Simulation summary

## o-HfO<sub>2</sub> (space group Pca2<sub>1</sub>), +2% uniaxial deformation along [100]
GGA-PBE results
unit-cell edge length a: 5.373 Å
b lattice parameter: 5.022 Å
unit cell dimension c: 5.067 Å
mass per unit volume: 10.23 g/cm³
average nearest-neighbor distance: 2.063 Å
minimum first-shell distance around Hf: 2.036 Å
observed: unstrained HfO2 (phase not stated): density = 10.108 g/cm³ (X-ray diffraction)

## Hf3ZrS5Se3 (space group Pm), +4.5% uniaxial strain along [100]
PBE+D3(BJ) results
conduction-band effective mass: 0.47 m_e

## GeS, nanosheet, in-plane ε<sub>xx</sub> = ε<sub>yy</sub> = +2%
rVV10 results
E<sub>vac</sub> − E<sub>VBM</sub>: 5.27 eV

## RbLi2SrSe4 (space group I4mm)
PET-OMat-S (machine-learned potential) results
bulk elastic modulus: 32 GPa

## Sc<sub>2</sub>RbCsSe<sub>4</sub> (space group C2/m), -1% uniaxial deformation along [001]
GGA-PBE results
remark: doubtful
conduction-band effective mass: 0.64 m_e

## tetragonal HfSrO<sub>3</sub>
r²SCAN results
remark: without LO-TO splitting
highest-frequency Γ mode without LO–TO splitting: 830 cm^-1

## ordered Ge<sub>0.5</sub>Si<sub>0.5</sub>O<sub>2</sub> (space group Cmmm), +1.6% uniaxial deformation along [100]
PET-OMAD-S (machine-learned potential) results
V/N: 8.7 A^3/atom

## MoSeTe (space group Pm)
rev-vdW-DF2 results
V/N: 23.0 A^3/atom

## Pb<sub>3</sub>Ge<sub>8</sub>C (space group Pm)
PBE+D3(BJ) results
remark: doubtful: it includes the strain energy of another functional's geometry
ΔE<sub>f</sub>: 0.37 eV per atom

## SnAuNi<sub>2</sub> (space group Cmcm), (001) in-plane biaxial strain of -1.2%
GGA-PBEsol results
D(E) averaged from about 0.2 eV below to about 0.2 eV above E<sub>F</sub>: 0.523 states/eV per atom
ΔE vs. the undeformed cell: 3.357 meV/atom
mean in-plane stress σ<sub>∥</sub> (positive = tensile): -3.009 GPa

## Ca2PF (space group R-3m)
PET-MAD-S 1.6 (machine-learned potential) results
ΔE<sub>f</sub>: -2.23 eV per atom

## YbNaSe<sub>2</sub> (space group R-3m), -2% uniaxial deformation along [1-100]
GGA-PBE results
remark: without LO-TO splitting
highest-frequency Γ mode without LO–TO splitting: 185 cm^-1
observed: unstrained YbNaSe2 (R-3m): highest zone-centre phonon = 172.8 cm⁻¹ (single crystal, 3.3 K, Raman)

## sodium bismuth fluoride (NaBiF6) (space group R-3, #148)
GGA-PBEsol results
ε<sub>s</sub>: 4.3

## InP (space group P-6m2)
GFN1-xTB (tight binding) results
V/N: 20.7 A^3/atom
observed: InP (F-43m): volume = 25.41 Å³/atom (diffraction)

## VSe<sub>2</sub>, nanosheet, using the MoSe<sub>2</sub> cell parameters
GGA-PBEsol results
maximum atom-resolved spin moment: 0.905 μ_B

## Nb<sub>2</sub>HfN<sub>3</sub> (space group I4/mmm), (110) in-plane biaxial strain of +0.5%
r²SCAN results
unit-cell edge length a: 3.143 Å
unit cell dimension c: 13.64 Å
mass per unit volume: 10.01 g/cm³
average nearest-neighbor distance: 2.189 Å
minimum first-shell distance around N: 2.169 Å
distance from nitrogen to the furthest atom in its first coordination sphere: 2.448 Å